Simulation summary

| Crystal | Symmetry | Case | Functional | Result | measured |
|---|---|---|---|---|---|
| GeRe2Si | P-6m2 | (20-23) surface | DFT (r2SCAN) | surface energy 2.21 J/m² | - |
| zinc blende AlAs | - | - | DFT (r2SCAN) | density 3.70 g/cm³; energy above competing phases -626 meV/atom; cohesive energy 3.86 eV/atom | density = 3.76 g/cm³ (zincblende), cohesive energy = 179 kcal/mol (zincblende) |
| melilite-type Al2Ca2GeO7 | - | - | DFT (r2SCAN) | density 3.44 g/cm³; energy above competing phases 39 meV/atom; cohesive energy 5.91 eV/atom | - |
| V2MoSi | P42/mmc | (210) surface | DFT (r2SCAN) | work function 4.42 eV | - |
| AsLaP2Si | Pna21 | temperature: 300 | Boltzmann equation in r2SCAN | mean lattice thermal conductivity at 300 K by the Boltzmann equation in r2SCAN 4.17 W/(m K); mean width of the phonons, as a share of their frequency, in r2SCAN at 300 K 0.8 %; share of the lattice thermal conductivity that is tunnelling between modes at 300 K by the Boltzmann equation in r2SCAN 4.17 % | - |
| La10S10Se9 | P-4 | temperature: 300 | hybrid DFT (HSE06) | lattice thermal conductivity along c at 300 K by the Boltzmann equation in HSE06 1.93 W/(m K) | - |
| Th3Sb4 | I-43d | temperature: 300 | Boltzmann equation in r2SCAN | mean lattice thermal conductivity at 300 K by the Boltzmann equation in r2SCAN 2.81 W/(m K); lattice thermal conductivity in its worst direction at 300 K by the Boltzmann equation in r2SCAN 2.81 W/(m K); ratio of the best direction's lattice thermal conductivity to the worst's at 300 K by the Boltzmann equation in r2SCAN 1.00; mean width of the phonons, as a share of their frequency, at 300 K by the Boltzmann equation in r2SCAN 0.67 %; share of the lattice thermal conductivity that is tunnelling between modes at 300 K by the Boltzmann equation in r2SCAN 6.82 % | thermal conductivity = 7.48 W/(m K) |
| SnTe | Pnma | - | r2SCAN+rVV10 | volume 32.4 Å³ per atom | SnTe (Fm-3m): volume = 31.55 Å³/atom (diffraction) |
| BaN4 | Pnma | - | DFT (r2SCAN) | highest vibration at Γ, without the longitudinal shift 2035 cm⁻¹ | - |
| Mg2Te13 | C2 | - | r2SCAN+rVV10 | net moment 0.00 μB per atom | - |
| Ba3Ca3Cs | R3 | - | a learned potential, on a structure that the potential relaxed and DFT didn't | volume by a learned potential, on a structure that it relaxed and DFT didn't 55.61 Å³ per atom; formation energy by a learned potential, on a structure that it relaxed and DFT didn't 0.115 eV per atom; energy above rivals by a learned potential, on a structure that it relaxed and DFT didn't 115 meV per atom | - |
| Lu2O7Pb4 | P-42m | - | DFT (r2SCAN) | shear modulus 21 GPa; Young's modulus 51 GPa | - |
| Ge3Mg2O8 | C2/m | - | DFT (r2SCAN) | volume 10.3 Å³ per atom | - |
| Al2GeSe4 | C2 | - | r2SCAN+rVV10 | volume 25.6 Å³ per atom | - |
| CdBe4Te5 | P-4m2 | - | r2SCAN+rVV10 | volume 24.6 Å³ per atom | - |
| Ni2HfS4 | I41/a | - | DFT (r2SCAN) | volume 16.2 Å³ per atom | - |